{"formula": "Os", "sg": "No. 194", "case": "P = 2.5 GPa", "expt.": "Os (P63/mmc) at ambient pressure: volume = 13.99 Å³/atom (diffraction)", "xc": "DFT (r2SCAN)", "cell volume per atom [Å^3/atom]": 14.0}
{"formula": "Ga₆Al₂NP₇", "sg": "No. 6", "case": "biaxially strained by -1.6% in the (100) plane", "xc": "GFN1-xTB (tight binding)", "cell volume per atom [Å^3/atom]": 20.5}
{"formula": "IrAl₅", "sg": "No. 167", "case": "biaxially strained by -1.6% in the (0001) plane", "xc": "RPBE", "cell volume per atom [Å^3/atom]": 15.1}
{"formula": "AgBi", "sg": "No. 225", "xc": "DFT (PBEsol)", "cell volume per atom [Å^3/atom]": 24.9}
{"formula": "NiCo₂Si₆", "sg": "No. 71", "xc": "SevenNet-l3i5 (machine-learned potential)", "cell volume per atom [Å^3/atom]": 12.9}
{"formula": "Hf5Nb", "sg": "Pmm2", "xc": "PET-OMAD-S (machine-learned potential)", "cell volume per atom [Å^3/atom]": 20.9}
{"formula": "wurtzite BeO", "case": "biaxially strained by +1.6% in the (101̄0) plane", "expt.": "unstrained BeO (P63mc): volume = 6.90 Å³/atom (diffraction)", "xc": "revPBE+D3(BJ)", "cell volume per atom [Å^3/atom]": 7.0}
{"formula": "orthorhombic tridymite (SiO₂)", "sg": "No. 20", "case": "biaxially strained by -1.2% in the (001) plane", "expt.": "unstrained SiO2 (C2221): volume = 15.08 Å³/atom (diffraction)", "xc": "Tersoff (force field)", "cell volume per atom [Å^3/atom]": 15.5}